Calculated properties

r²SCAN gives Pd2AgSn (space group #225) a cell volume per atom of 16.7 A^3/atom.
r²SCAN gives BaSiB2O6 (space group P21/c) a cell volume per atom of 11.4 A^3/atom.
r2SCAN+rVV10 gives AgTaCl7 (space group #1) a cell volume per atom of 25.2 A^3/atom.
GGA-PBE predicts that RbMnF4 (space group #12) has a cell volume per atom of 19.8 A^3/atom. Experimentally, RbMnF4 (P21/c) has a volume of 15.33 Å³/atom (293 K, diffraction).
GGA-PBE predicts that Ca3Ag2Al7 (space group R-3m) has a cell volume per atom of 20.5 A^3/atom. Measurements on it find a volume of 20.31 Å³/atom (diffraction).
r²SCAN gives NaCaLaSb2 (space group #11) a cell volume per atom of 34.2 A^3/atom.
HSE predicts that CaAl2O(BO3)2 (space group R-3c) has a cell volume per atom of 13.1 A^3/atom.
r²SCAN predicts that RbCuFeF7 (space group #107) has a cell volume per atom of 15.8 A^3/atom.
r2SCAN+rVV10 predicts that LiTiCl4 (space group #69) has a cell volume per atom of 21.4 A^3/atom.
r²SCAN gives ScMgB (space group #164) a cell volume per atom of 16.6 A^3/atom.
r²SCAN gives Re2Co3Si (space group #194) a cell volume per atom of 11.4 A^3/atom.
r2SCANh gives CsAgTeO3 (space group #1) a cell volume per atom of 22.9 A^3/atom.
r2SCAN+rVV10 gives Cu3PtTe2I3 (space group #156) a cell volume per atom of 26.7 A^3/atom.
r2SCAN+rVV10 gives Sr4SiI2Br2 (space group #12) a cell volume per atom of 38.1 A^3/atom.
r²SCAN gives Ga12O17 (space group #194) a cell volume per atom of 11.9 A^3/atom.
r²SCAN predicts that Th2RhAgPb2 (space group #186) has a cell volume per atom of 26.6 A^3/atom.